Simulation summary

skippenite (Bi2TeSe2) by HSE06 → calculated least direct gap 1.25 eV; vs experimental value: Bi2TeSe2 (alloy, R-3m): band gap = 0.25 eV (ARPES at 10-80 K)
ZnSc2S4 [Fd-3m] by HSE06 → calculated least direct gap 1.57 eV; vs experimental value: band gap = 2.07 eV (powder, diffuse reflectance)
Tl2MgF8 [C2/m] by HSE06 → calculated least direct gap 4.26 eV
CuSbS [Pnma] by HSE06 → calculated least direct gap 0.65 eV, calculated band gap with spin-orbit coupling 0.57 eV